DFT results

EAM (force field) gives CoPd₇ (space group Fm3̄m, #225) an atomic volume of 14.3 A^3/atom.
PET-OMat-S (machine-learned potential) gives MnFeSi₈ (space group Cmmm, #65) an atomic volume of 14.5 A^3/atom.
GFN1-xTB (tight binding) gives GeSi9 (space group I-4) an atomic volume of 22.2 A^3/atom.
r2SCAN+rVV10 gives PtSnS2Se (space group C2/m) an atomic volume of 24.6 A^3/atom.
DFT (LDA) predicts that scheelite-type zirconium orthogermanate (5 GPa) has an atomic volume of 9.9 A^3/atom. In the lab, ZrGeO4 (I41/a) at ambient pressure shows a volume of 10.41 Å³/atom (diffraction).
DFT (LDA) predicts that ZnSiS₃ (space group R3̄, #148) (remark: doubtful: it relaxed to a cell whose proportions differ from the given one's by over 8%) has an atomic volume of 16.5 A^3/atom.
optB86b-vdW gives MgCN₂ (magnesium carbodiimide) (space group I4̄2d, #122) an atomic volume of 13.7 A^3/atom.
HISS predicts that Zr₅TiSi₄ (space group P4/m, #83) has an atomic volume of 18.0 A^3/atom.
DFT-r2SCAN gives rhombohedral lanthanum gallium oxide (space group R3̄c, #167) an atomic volume of 11.8 A^3/atom. Experimentally, it has a volume of 11.91 Å³/atom (diffraction).
r2SCAN+D3(BJ) predicts that Hf₂TiSe₃Te₃ (space group P3m1, #156) (1.5 GPa) has an atomic volume of 25.7 A^3/atom.
MACE-MPA-0 (machine-learned potential) predicts that PbGe₄Si (space group P3m1, #156) has an atomic volume of 25.4 A^3/atom.
HISS predicts that Zr₂CoNi (space group P2₁/m, #11) (8 GPa) has an atomic volume of 15.3 A^3/atom.